Calculated properties

trigonal VNbS₂Se₂ [P3m1, #156], at the lattice parameters of MoNbS₂Se₂ by r²SCAN+D3(BJ)-ATM → magnetic moment 0.15 μB per atom
cubic perovskite calcium manganese oxide, pressure: 5 GPa by r2SCAN meta-GGA → magnetic moment 0.00 μB per atom
Heusler Ni₂MnIn by DFT (PBEsol) → magnetic moment 1.08 μB per atom [experiment: saturation moment per atom = 1.085 μB (low-temperature magnetization)]
monoclinic Co₂PdPt [P2₁/m, #11] by r2SCAN meta-GGA → magnetic moment 1.14 μB per atom
Fe2CoNiB2 [Fmm2], +0.75% biaxial strain in the (001) plane by revPBE → magnetic moment 0.78 μB per atom
orthorhombic FePtPdNi [Pmmm, #47], biaxial ε_∥ = +2%, (001) plane by DFT (PBE) → magnetic moment 1.17 μB per atom
MnPTe₃, sheet, both in-plane lattice constants changed by +3% by DFT-LDA → magnetic moment 0.32 μB per atom
Ru4Co [P-3m1], on the lattice of Ru4Ir by DFT (PBE) → magnetic moment 0.31 μB per atom
hexagonal CoPd [P6̄m2, #187], uniaxial [0001] strain of +1.5% by DFT (PBEsol) → magnetic moment 1.12 μB per atom [experiment: unstrained CoPd (Fm-3m): saturation moment per atom = 1.16 μB (extrapolated to 0 K and infinite field, magnetic induction)]
rhombohedral Na₂V₂O₃S₃ [R3, #146], at the lattice parameters of Na₂Ta₂O₃S₃ by HSE06 hybrid DFT (remark: doubtful) → magnetic moment 0.14 μB per atom
trigonal TaCrMoC₃ [P3m1, #156], ε_biax = +2% in the (0001) plane, all other strains zero by r2SCAN meta-GGA → magnetic moment 0.36 μB per atom
rhombohedral CrFeO₃ [R3̄, #148], +2.4% axial strain along [0001] at fixed cross-section by DFT (PBE) → magnetic moment 0.40 μB per atom